{"compound": "La₂PdCoSi₄", "space_group": "Amm2, no. 38", "method": "DFT (PBEsol)", "E_form [eV/atom]": -0.77}
{"compound": "Cs₃IBr₂", "space_group": "P6̄m2, no. 187", "method": "PBEsol+D3(BJ)", "E_form [eV/atom]": -1.96}
{"compound": "IrAl₃", "space_group": "Pm3̄m, no. 221", "method": "DFT (PBEsol)", "E_form [eV/atom]": -0.46}
{"compound": "Mg₃SiO₅", "space_group": "R3m, no. 160", "method": "LAK", "remark": "doubtful: it includes the strain energy of another functional's geometry", "E_form [eV/atom]": -2.91}
{"compound": "ScZnInO₄", "space_group": "R3m, no. 160", "method": "DFT (LDA)", "E_form [eV/atom]": -2.46}
{"compound": "CdZn₅O₆", "space_group": "P31m, no. 157", "method": "MACE-MPA-0 (machine-learned potential)", "E_form [eV/atom]": -1.49}
{"compound": "ZrMoO₅", "space_group": "Pm, no. 6", "method": "DFT (PBE)", "remark": "doubtful: it includes the strain energy of another functional's geometry", "E_form [eV/atom]": -2.50}
{"compound": "CrP", "space_group": "P6₃/mmc, no. 194", "expt.": "CrP (Pnma): formation enthalpy -106.7 kJ/mol (298 K)", "method": "MACE-MPA-0 (machine-learned potential)", "E_form [eV/atom]": -0.48}
{"compound": "CuAu-ordered InGaSb₂", "space_group": "P4̄m2, no. 115", "method": "DFT (PBEsol)", "E_form [eV/atom]": -0.10}
{"compound": "AuSbS₂", "space_group": "R3̄m, no. 166", "method": "MS2", "remark": "doubtful: it includes the strain energy of another functional's geometry", "E_form [eV/atom]": 0.08}
{"compound": "BaMnAsBi", "space_group": "I4/mmm", "method": "PET-OMat-S (machine-learned potential)", "E_form [eV/atom]": -0.52}
{"compound": "LaCo₃Si₂", "space_group": "P6/mmm, no. 191", "method": "LAK", "remark": "doubtful: it includes the strain energy of another functional's geometry", "E_form [eV/atom]": -0.28}
{"compound": "FeCo₂Ni", "space_group": "P4/mmm, no. 123", "method": "optB88-vdW", "E_form [eV/atom]": -0.03}
{"compound": "MoReS₄", "space_group": "P6̄m2, no. 187", "method": "DFT (LDA)", "remark": "doubtful: it includes the strain energy of another functional's geometry", "E_form [eV/atom]": -0.76}
{"compound": "VWO₅", "space_group": "I4mm, no. 107", "method": "DFT (PBE)", "E_form [eV/atom]": -2.12}
{"compound": "Zr₃SiO₈", "space_group": "P4/mmm, no. 123", "method": "DFT (LDA)", "E_form [eV/atom]": -3.24}
{"compound": "AgCuCoSn", "space_group": "R3m, no. 160", "method": "PET-OMat-S (machine-learned potential)", "E_form [eV/atom]": 0.16}
{"compound": "Cd2HgZnTe4", "space_group": "P3m1", "system": "P3m1 order with 10% unlike pairs", "method": "LAK", "remark": "doubtful: it includes the strain energy of another functional's geometry", "E_form [eV/atom]": -0.43}
{"compound": "ZnMnS2", "space_group": "Cm", "method": "DFT (PBEsol)", "E_form [eV/atom]": -0.66}
{"compound": "As₂Se₃", "space_group": "P2₁/c, no. 14", "expt.": "formation enthalpy -102.5 kJ/mol, or -0.2125 eV/atom (monoclinic, 298.15 K)", "method": "LAK", "remark": "doubtful: it includes the strain energy of another functional's geometry", "E_form [eV/atom]": -0.03}
{"compound": "SbB7N8", "space_group": "Pmm2", "method": "DFT (LDA)", "E_form [eV/atom]": -0.55}
{"compound": "PbCdSe2", "space_group": "P3m1", "method": "DFT (LDA)", "remark": "doubtful: it includes the strain energy of another functional's geometry", "E_form [eV/atom]": -0.40}
{"compound": "Ca2TiGeN4", "space_group": "I-4", "method": "DFT (PBEsol)", "E_form [eV/atom]": -1.09}
{"compound": "Pb₂ZrNbO₆", "space_group": "P4/mmm, no. 123", "method": "DFT (PBEsol)", "E_form [eV/atom]": -2.30}
{"compound": "NbTi₂VSi₄", "space_group": "Pmmm, no. 47", "method": "DFT (PBEsol)", "E_form [eV/atom]": -0.48}
{"compound": "MgSiO3", "space_group": "Pbcn", "expt.": "formation enthalpy -3087.9 kJ/mol for Mg2Si2O6, or -3.2004 eV/atom (protoenstatite, 298 K)", "method": "WC", "remark": "doubtful: it includes the strain energy of another functional's geometry", "E_form [eV/atom]": -2.85}
{"compound": "CaZnO₂", "space_group": "P3m1, no. 156", "method": "DFT (PBEsol)", "E_form [eV/atom]": -2.11}
{"compound": "Cd3SSe2", "space_group": "P-3m1", "method": "DFT (PBEsol)", "E_form [eV/atom]": -0.48}
{"compound": "Ru₄PbSi₃", "space_group": "R3, no. 146", "method": "DFT (PBEsol)", "E_form [eV/atom]": -0.26}
{"compound": "Pb3Ge5", "space_group": "P3m1", "method": "DFT (PBEsol)", "E_form [eV/atom]": 0.23}
{"compound": "Ni4Ag5Sn3", "space_group": "P3m1", "method": "DFT (PBEsol)", "E_form [eV/atom]": 0.01}
{"compound": "rhombohedral perovskite LaMnO₃", "system": "moments aligned ferromagnetically", "expt.": "LaMnO3 (Pnma): formation enthalpy -1425 kJ/mol (298.15 K, experimental standard enthalpy)", "method": "DFT (PBEsol)", "E_form [eV/atom]": -2.74}